Calculated properties

- NiRu3Co4 (space group C222): PET-OMat-S (machine-learned potential) (remark: without LO-TO splitting) top zone-centre optical mode 245 1/cm
- RhAgSe2 (space group #160): PET-OMAD-S (machine-learned potential) (remark: without LO-TO splitting) top zone-centre optical mode 228 1/cm
- Al2Co3V (space group #123), ε_[001] = -1.2%, uniaxial: PET-OMat-S (machine-learned potential) (remark: without LO-TO splitting) top zone-centre optical mode 363 1/cm
- HgMg2O3 (space group #47): DFT (PBEsol) (remark: without LO-TO splitting) top zone-centre optical mode 552 1/cm
- CdHg2S2Se (space group R3m): r2SCAN meta-GGA (remark: without LO-TO splitting) top zone-centre optical mode 280 1/cm
- Ga2SnGeSe2 (space group R3m): rVV10 (remark: without LO-TO splitting) top zone-centre optical mode 258 1/cm
- AgKSiF6 (space group #149): PET-MAD-S 1.6 (machine-learned potential) (remark: without LO-TO splitting) top zone-centre optical mode 695 1/cm
- AlInBSb3 (space group #31): r2SCAN meta-GGA (remark: without LO-TO splitting) top zone-centre optical mode 526 1/cm
- MoZrN2 (space group #187): DFT (PBEsol) (remark: without LO-TO splitting) top zone-centre optical mode 542 1/cm
- Ga2Ti4VTa (space group #139): MACE-MPA-0 (machine-learned potential) (remark: doubtful: it relaxed to a cell whose proportions differ from the given one's by over 8%; without LO-TO splitting) top zone-centre optical mode 212 1/cm
- Cu2Ta (space group #139): HSEsol (remark: without LO-TO splitting) top zone-centre optical mode 229 1/cm
- MgCsRbBrCl3 (space group #107), under biaxial strain of +1% in the (001) plane: HSE06 hybrid DFT (remark: without LO-TO splitting) top zone-centre optical mode 265 1/cm
- AgScSe2 (space group #164): DFT (PBEsol) (remark: without LO-TO splitting) top zone-centre optical mode 260 1/cm
- Mn4C5 (space group I4/m): MACE-MPA-0 (machine-learned potential) (remark: without LO-TO splitting) top zone-centre optical mode 441 1/cm
- Ba2ZrSnO6 (space group P4/mmm): DFT (PBEsol) (remark: without LO-TO splitting) top zone-centre optical mode 712 1/cm
- Mg4S2SeTe (space group #12): PET-OMat-S (machine-learned potential) (remark: without LO-TO splitting) top zone-centre optical mode 324 1/cm
- PtSc3Y3Si2 (space group #189): PET-MAD-S 1.6 (machine-learned potential) (remark: without LO-TO splitting) top zone-centre optical mode 264 1/cm
- CoHf2N (space group #63), ε_[010] = -0.8%, uniaxial: PET-MAD-S 1.6 (machine-learned potential) (remark: without LO-TO splitting) top zone-centre optical mode 510 1/cm
- ordered Hg0.25Zn0.75Te (space group #38): DFT-LDA (remark: without LO-TO splitting) top zone-centre optical mode 189 1/cm
- β-plumbic oxide (space group #136), ε_[100] = +0.75%, uniaxial: SOGGA (remark: without LO-TO splitting) top zone-centre optical mode 619 1/cm; vs observed: unstrained PbO2 (P42/mnm): highest zone-centre phonon = 653 cm⁻¹ (Raman)
- SrSnF6 (space group R-3m): HSE06 hybrid DFT (remark: without LO-TO splitting) top zone-centre optical mode 602 1/cm
- NiCo4Fe (space group #156): r2SCAN meta-GGA (remark: without LO-TO splitting) top zone-centre optical mode 305 1/cm
- Pd2S2IBr3 (space group Pm): rVV10 (remark: without LO-TO splitting) top zone-centre optical mode 309 1/cm
- Ca2In3GaTe8 (space group Pm): r2SCAN meta-GGA (remark: without LO-TO splitting) top zone-centre optical mode 216 1/cm
- MnNiPdS6 (space group P312): rVV10 (remark: not the ground state; doubtful: it relaxed to a cell whose proportions differ from the given one's by over 8%; without LO-TO splitting) top zone-centre optical mode 317 1/cm
- ordered Sc0.5In0.5N (space group #129): MACE-MPA-0+D3(BJ) (machine-learned potential) (remark: without LO-TO splitting) top zone-centre optical mode 606 1/cm
- CdHg3Se2Te2 (space group #25): r2SCAN meta-GGA (remark: without LO-TO splitting) top zone-centre optical mode 168 1/cm
- CsNa2 (space group #194): PET-OMAD-S (machine-learned potential) (remark: without LO-TO splitting) top zone-centre optical mode 120 1/cm
- SnTiGe2Te2 (space group P4mm), +2.4% uniaxial strain along [001], other dimensions held: HSE06 hybrid DFT (remark: without LO-TO splitting) top zone-centre optical mode 220 1/cm
- Fe3Mn (space group #221): DFT (PBEsol) (remark: doubtful; without LO-TO splitting) top zone-centre optical mode 255 1/cm
- BiSAt (space group #11), ε_[100] = +4.5%, uniaxial: rVV10 (remark: without LO-TO splitting) top zone-centre optical mode 233 1/cm
- FeNaO6Cl (space group #149): DFT (PBEsol) (remark: without LO-TO splitting) top zone-centre optical mode 784 1/cm